1. Ti3Mo3Ge2Si in P-62m: PET-MAD-S 1.6 (machine-learned potential) (remark: without LO-TO splitting) highest-frequency Γ mode without LO–TO splitting 433 1/cm
2. MnP-type NiSi: SOGGA near-Fermi-level density of states (DOS, window half-width ≈ 0.2 eV) 0.255 states/eV per atom
3. ScInAl2N4 in P-4m2: r²SCAN (remark: without LO-TO splitting) highest-frequency Γ mode without LO–TO splitting 757 1/cm
4. ordered MgS0.5Se0.5 in I-42d: HSE06 calculated lowest direct band-gap energy E_dir 3.987 eV
5. ScCu4Cd in F-43m, -1.2% (110) biaxial strain: r²SCAN calculated energy band gap 0.00 eV
6. Mg3Y3Zn2Al in P-62m: HSE06 compression modulus 56 GPa
7. BiInS3 in P2_1/m: r²SCAN static k value 36.6
8. Li3Lu3Zn2Ag in P-62m: HSE06 E_f -0.17 eV/atom
9. 27R-SiC in R3m, -1.5% uniaxial strain along [1-100]: SOGGA atomic volume 10.2 Å³ per atom; vs experiment: unstrained SiC (27-layer polytype, R3m): volume = 10.34 Å³/atom (diffraction)
10. W3Fe5 in P4/mmm, pressure: 4.5 GPa: WC net magnetization 1.14 μ_B/atom
11. R-phase BiFeO3, -1% (0001) biaxial strain: LAK net magnetization 0.00 μ_B/atom; vs experiment: BiFeO3 (perovskite): saturation moment per atom = 0.01 μB (in a saturating field, 5 K, weak ferromagnetism of canted antiferromagnet, epitaxial film, SQUID magnetometry)
12. ZnCAs2 in R-3m: GGA-PBEsol E_f 0.87 eV/atom